DFT results

formula & space group & method & volume per atom [Å³/atom] & lab value \\
\hline
FeK₂H₅ & Cm & r²SCAN & 13.7 & - \\
ScAuGe & P63mc & r²SCAN & 18.7 & volume 18.34 Å³/atom (diffraction) \\